Formula, Symmetry, Case, measured, Method, Remark, Result
orthorhombic NiPtSi₂, "Pmn2₁, no. 31", (100) in-plane biaxial strain of -0.8%, -, SevenNet-l3i5 (machine-learned potential), -, volume 14 Å^3/atom
rhombohedral ZnMg₆O₇, "R-3m, no. 166", +1% uniaxial strain parallel to [11-20], -, MACE-MPA-0 (machine-learned potential), -, volume 10 Å^3/atom
W2Nb2Se7Te, Pm, -, -, r²SCAN+D3(BJ), -, shortest W–X distance (X in the first shell) 2.521 Å; longest W–neighbour distance in the first coordination sphere 2.727 Å
α-GeTe, -, (0001) in-plane biaxial strain of +1.6%, -, DFT-PBEsol, -, lowest zone-center optical phonon frequency (negative if imaginary) 55.00 cm^-1
CuIn2Sn2, C2/c, "+1% biaxial strain in the (100) plane, other dimensions held", -, DFT-PBEsol, -, DOS within ~0.2 eV of EF 0.418 states/eV per atom; mean in-plane stress (negative in compression) 1.246 GPa
Ti3VSi8, Amm2, -, -, RPBE, -, DOS within ~0.4 eV of EF 0.381 states/eV per atom
cubic Y₄Sb₂Te₃, "P-43m, no. 215", at 8 GPa, -, DFT-PBEsol, -, calculated band-gap energy 0.0 eV
trigonal In₂SSe₂, "P3m1, no. 156", at 1.5 GPa, -, PBE+D3(BJ), -, volume 24 Å^3/atom
orthorhombic W₂O₃S₃, "Cmm2, no. 35", -, -, r²SCAN+rVV10, -, ΔEf -1.2 eV atom⁻¹
NaH2AlCO5, Imma, -, -, DFT-PBEsol, doubtful, direction-averaged hole mass mh (harmonic mean) 4.073 m_0
GeSi3O8, P3, -2% biaxial strain in the (11-20) plane, -, PBE0@PBE, -, calculated minimum direct band gap 7.508 eV
cubic NbAgO₃, -, -, "NbAgO3 (Pbcm): volume 12.15 Å³/atom (292 K, diffraction)", DFT-r2SCAN, -, volume 12 Å^3/atom
cubic V₂NaO₄, "Fd-3m, no. 227", -, -, DFT-PBEsol, -, largest single-site spin moment (m_max) 1.149 μB
monoclinic Ni₂Pd₂GeSi₃, "Pm, no. 6", "ε_biax = +3% in the (001) plane, all other strains zero", -, optB86b-vdW, -, DOS within ~0.2 eV of EF 0.299 states/eV per atom
tetragonal Al₂Cu₃Ni₃, "P-4m2, no. 115", -, -, DFT-PBEsol, -, ΔEf -0.4 eV atom⁻¹
orthorhombic Ga₃Mn₂Ca, "Cmcm, no. 63", -, -, DFT-PBE, -, largest single-site spin moment (m_max) 2.710 μB
monoclinic NiCo₃Sb₂As₆, "P2/m, no. 10", -, -, DFT-PBE, -, largest single-site spin moment (m_max) 0.000 μB
orthorhombic GeF₂, "P2₁2₁2₁, no. 19", -, "a = 4.682, b = 5.158, c = 8.312 Å (diffraction, on the paper's own axes), density 3.64 g/cm³ (orthorhombic, 298 K)", rev-vdW-DF2, -, a-axis lattice constant 4.578 Å; unit cell dimension b 5.205 Å; unit-cell parameter c 7.946 Å; crystallographic density Dx 3.881 g/cm3; ⟨dNN⟩ 1.907 Å; shortest F–X distance (X in the first shell) 1.901 Å
monoclinic SnMnLa₂O₆, "C2/m, no. 12", -1% uniaxial strain parallel to [100], -, DFT-PBEsol, -, "largest single-site spin moment (m_max) 3.970 μB; elastic strain energy 0.607 meV per atom; σ (uniaxial, tension positive) -1.390 GPa"
alpha-Fe, -, -, "shear modulus 82 GPa (α, 293 K), Young's modulus 205 GPa (polycrystal, mean of compiled measurements), C11 233.1 GPa (α, single crystal, 300 K, adiabatic)", rSCAN, -, DOS within ~0.2 eV of EF 0.760 states/eV per atom; average Fermi velocity 4.410 10⁵ m/s; DOS spin polarization near EF -68.07 %; G_Hill 61.93 GPa; aggregate Young's modulus Y (VRH) 167.3 GPa; second-order elastic constant C11 229.4 GPa
LaCoPtSi2, I-4m2, -, -, DFT-r2SCAN, -, DOS within ~0.2 eV of EF 0.453 states/eV per atom; DOS spin polarization near EF 16.41 %; largest single-site spin moment (m_max) 1.246 μB
orthorhombic NbTaO₄, "Cmmm, no. 65", -, -, SevenNet-0 (machine-learned potential), -, volume 12 Å^3/atom
rhombohedral PbBaCl₆, "R-3m, no. 166", -, -, DFT-PBEsol, without LO-TO splitting, highest optical phonon frequency at Γ 269 cm^-1
zincblende SiC, -, -0.5% uniaxial strain parallel to [001], -, vdW-DF-cx, -, lowest zone-center optical phonon frequency (negative if imaginary) 803.2 cm^-1